{"formula": "InFeHf₂", "sg": "P4/mmm", "xc": "PBEsol+SOC", "magnetic moment [μB/atom]": 0.00}
{"formula": "ULi₃O₄", "sg": "P2/c", "xc": "DFT-HSE06", "remark": "doubtful: it includes the strain energy of another functional's geometry", "energy relative to the I4/mmm order [meV/atom]": 58.58}
{"formula": "iron digermanide", "sg": "P4/mmm", "case": "opposite spins on successive (001) layers", "xc": "DFT-HSE06", "magnetic moment [μB/atom]": 0.00}
{"formula": "V₂AuScO₇", "sg": "C2", "xc": "PET-OMat-S+D3(BJ) (machine-learned potential)", "shear modulus (Hill average) [GPa]": 32.35, "Young's modulus (Hill average) [GPa]": 82.63, "Poisson's ratio (Hill average)": 0.277, "longitudinal speed of sound in a polycrystal [km/s]": 4.613, "transverse speed of sound in a polycrystal [km/s]": 2.561, "elastic Debye temperature [K]": 352.8}
{"formula": "Nb₂La₂BaO₉", "sg": "I4/mmm", "case": "uniaxially strained by -1% along [100]", "xc": "DFT-PBEsol", "volume [Å³/atom]": 13.9}
{"formula": "Bi₂LaLi₂K", "sg": "P-3m1", "xc": "WC", "electron effective mass [m_e]": 0.61}
{"formula": "La4Ga3FeO12", "sg": "P-1", "xc": "DFT-r2SCAN", "elastic Debye temperature [K]": 511.8}
{"formula": "CaSF₆", "sg": "C2/m", "xc": "MS1", "electron effective mass [m_e]": 1.58}
{"formula": "La₄AsS₇", "sg": "P-4m2", "xc": "DFT-PBEsol", "density of states within about 0.4 eV of the Fermi level [states/eV per atom]": 0.183}
{"formula": "MoTa₂S₄Se₂", "sg": "P-6m2", "xc": "DFT (LDA)", "volume [Å³/atom]": 19.1}
{"formula": "FrAgSnCl2F4", "sg": "C2", "case": "+1.6% biaxial strain in the (001) plane, other dimensions held", "xc": "HSE06+BSE", "binding energy of the lowest direct exciton [eV]": 2.167}
{"formula": "Ni₇LaO₁₂", "sg": "Im-3", "case": "at the lattice parameters of LuNi₇O₁₂", "xc": "N12", "density of states within about 0.4 eV of the Fermi level [states/eV per atom]": 0.635, "spin polarisation near the Fermi level [%]": -18.29, "largest spin moment on one atom [μB]": 0.415}
{"formula": "PdSc₂Si₂", "sg": "C2/m", "case": "uniaxially strained by +1.2% along [001]", "xc": "DFT-HSE06", "energy relative to the unstrained cell [meV/atom]": 1.312, "uniaxial stress, positive in tension [GPa]": 2.007}
{"formula": "Pd₃CaB", "sg": "Pm-3m", "xc": "DFT-HSE06", "formation energy [eV/atom]": -0.66}
{"formula": "TiTa₂Ge", "sg": "Cmcm", "xc": "DFT-HSE06", "density of states within about 0.2 eV of the Fermi level [states/eV per atom]": 0.505}
{"formula": "Pd₅NiCo₆Fe₄", "sg": "P-1", "xc": "EAM (force field)", "remark": "doubtful: this method may have relaxed the cell to another structure than the given one", "volume [Å³/atom]": 12.5}
{"formula": "BaFeIrO6", "sg": "P312", "case": "at 1.5 GPa", "xc": "r²SCAN-L", "remark": "doubtful", "volume [Å³/atom]": 14.1}
{"formula": "Sn3PtS6Se2", "sg": "P3m1", "xc": "r²SCAN+D3(BJ)", "calculated smallest direct gap [eV]": 1.679}
{"formula": "CO2", "sg": "Pbcn", "case": "at 2 GPa", "experiment": "CO2 (alpha-CO2 (cubic), Pa-3): highest zone-centre phonon = 2344 cm⁻¹ (film, 65 K, infrared transmission spectroscopy)", "xc": "SevenNet-0+D3(BJ) (machine-learned potential)", "remark": "without LO-TO splitting", "highest zone-center phonon [cm-1]": 2368}
{"formula": "Zr₆N", "sg": "P-31m", "xc": "SevenNet-0 (machine-learned potential)", "lowest optical phonon at the zone centre (negative if imaginary) [cm⁻¹]": 69.05}
{"formula": "ZnPd₂Ni₄W", "sg": "P-4m2", "xc": "MACE-MPA-0 (machine-learned potential)", "shear modulus (Hill average) [GPa]": 78.85, "Young's modulus (Hill average) [GPa]": 206.4, "elastic constant C11 [GPa]": 266.3, "elastic constant C12 [GPa]": 157.7, "elastic constant C13 [GPa]": 137.5, "elastic constant C33 [GPa]": 229.2}
{"formula": "Al₃Rh₂", "sg": "P-3m1", "xc": "OFR2", "density of states within about 0.2 eV of the Fermi level [states/eV per atom]": 0.577}
{"formula": "Ni₂Ti", "sg": "Immm", "xc": "RPA@PBEsol", "remark": "doubtful: it includes the strain energy of another functional's geometry", "formation energy [eV/atom]": -0.36}
{"formula": "Zr₃TiS₄Se₄", "sg": "P3m1", "xc": "r²SCAN+D3(BJ)", "elastic constant C44 [GPa]": 5.56, "Poisson's ratio (Hill average)": 0.292}
{"formula": "mercuric bromide", "sg": "Cmc2₁", "xc": "r²SCAN+D3(BJ)", "lowest optical phonon at the zone centre (negative if imaginary) [cm⁻¹]": 15.49}
{"formula": "ZrHf₂Sr₂O₈", "sg": "C2/m", "xc": "evGW0@PBEsol", "calculated smallest direct gap [eV]": 6.704}
{"formula": "AuAlS2", "sg": "P42/m", "xc": "WC", "remark": "doubtful: it relaxed to a cell whose proportions differ from the given one's by over 8%", "formation energy [eV/atom]": -0.69}
{"formula": "W₃V₅", "sg": "P4/mmm", "xc": "DFT-r2SCAN", "density of states within about 0.2 eV of the Fermi level [states/eV per atom]": 1.097}
{"formula": "NbWHfC₃", "sg": "P3m1", "case": "at the lattice parameters of TiWNbC₃", "xc": "DFT-r2SCAN", "mean distance to the nearest neighbour [Å]": 2.182, "mean distance from the Hf site to its 6 nearest neighbours [Å]": 2.232}
{"formula": "titanium monoselenide", "sg": "Pnma", "experiment": "TiSe (phase not stated): formation enthalpy = -222 kJ/mol, or -1.15 eV/atom (298.15 K, provisional value, uncertainty 42 kJ/mol, phase homogeneity range uncertain, calorimetry)", "xc": "AM05", "remark": "doubtful: it includes the strain energy of another functional's geometry", "formation energy [eV/atom]": -1.17}
{"formula": "Sc2CuAl3", "sg": "P3m1", "xc": "DFT (LDA)", "density of states within about 0.2 eV of the Fermi level [states/eV per atom]": 0.613}
{"formula": "Nb5Co", "sg": "Cmmm", "xc": "DFT-HSE06", "volume [Å³/atom]": 16.5}